Computed values

Sr2GeSiN4 (I-4), on the lattice of Ca2GeSiN4 / HSE06 / calculated bandgap 5.0 eV
Cd2S3SeZn2 (No. 35) / HSE06 / calculated bandgap 2.3 eV
SrPdRuGe2 (I-4m2) / HISS / calculated bandgap 0.0 eV
AgCu5 (No. 155), with the lattice vectors of RhCu5 / TM / calculated bandgap 0.0 eV
Ti5Ir (P4/mmm) / vdW-DF-cx / calculated bandgap 0.0 eV
BeZnTe2 (P-4m2) / r2SCAN+D3(BJ)-ATM / calculated bandgap 2.0 eV
LaBiO2Se (I4mm), on the lattice of LaBiO2Te / PBEsol / calculated bandgap 1.0 eV
KLaRbS4Y (No. 10) / HSE06 / calculated bandgap 3.4 eV
Ba2Ca2P2O (I4/mmm), on the lattice of Ba2Sr2P2O / PBE0 / calculated bandgap 2.0 eV
Al5C3N (No. 186), +1% uniaxial strain parallel to [11-20] / r2SCAN+D3(BJ)-ATM / calculated bandgap 1.0 eV; vs experimental value: unstrained Al5C3N (alloy, P63/mmc): band gap 2.2 eV
Al2HfPd (No. 123), with the lattice vectors of HfPdGa2 / r2SCAN / calculated bandgap 0.0 eV
Zr2VMn (R-3m) / v2-sregTM / calculated bandgap 0.0 eV
AuFe4Sc (No. 216) / HSE06 / calculated bandgap 0.0 eV
Au3Bi2CsK2 (No. 166) / HSE06 / calculated bandgap 1.4 eV
Hg2Se4TeZn3 (No. 160), pressurized to 6 GPa / r2SCANh / calculated bandgap 0.8 eV
SrCa2Cd3O6 (C2/m) / HSE06 / calculated bandgap 2.8 eV
Pb2Ge3S2Se3 (R3m), at 0.5 GPa / mTASK / calculated bandgap 0.5 eV
Al3As5B2 (No. 160) / HSE06 / calculated bandgap 1.2 eV
MgZn3Te4 (R3m) / B1WC / calculated bandgap 2.1 eV; vs experimental value: MgZn3Te4 (alloy, F-43m): band gap 2.4 eV (UV-vis-NIR transmittance)
As4In5Sb (No. 160), uniaxial strain ∥ [11-20]: +1.5%, transverse dimensions constant / PBEsol / calculated bandgap 0.0 eV
O4SiTi (No. 65) / LDA+U / calculated bandgap 1.4 eV
K2O5S2 (No. 11), under biaxial strain of -2.25% in the (001) plane / SCAN0 / calculated bandgap 5.9 eV
AsB5N3P (No. 44) / HSE06 / calculated bandgap 1.2 eV
CdHg2Te4Zn (No. 156) / LDA / calculated bandgap 0.0 eV
KRbS4Sb2 (No. 5), under biaxial strain of -0.8% in the (001) plane / DD-RSH-CAM / calculated bandgap 3.0 eV
Nb2Pd3 (No. 71), uniaxial strain ∥ [010]: +3%, transverse dimensions constant / HSE06 / calculated bandgap 0.0 eV
MgZnGeS4 (I-4), -2.4% uniaxial strain along [110] / DD-r2SCANH / calculated bandgap 4.1 eV
SrLaPd2As2 (P-3m1) / r2SCAN / calculated bandgap 0.0 eV
LaNbO6Pb2 (No. 87), with the lattice vectors of Ba2LaNbO6 / HSE06 / calculated bandgap 2.6 eV
Br2Fr2K2O (No. 139), with the lattice vectors of Fr2K2OI2 / PBE0-1/3 / calculated bandgap 3.5 eV
F4SbTl (No. 5) / r2SCAN / calculated bandgap 4.4 eV
Te4TiZr (No. 10), uniaxial strain ∥ [001]: -3%, transverse dimensions constant / r2SCAN+D3(BJ) / calculated bandgap 0.0 eV